C6H12N2O2S (P-1): calculated and measured properties

Volume: calculated: r2SCAN+rVV10 8.28 Å³/atom | experiment: 8.89 Å³/atom (296 K, diffraction)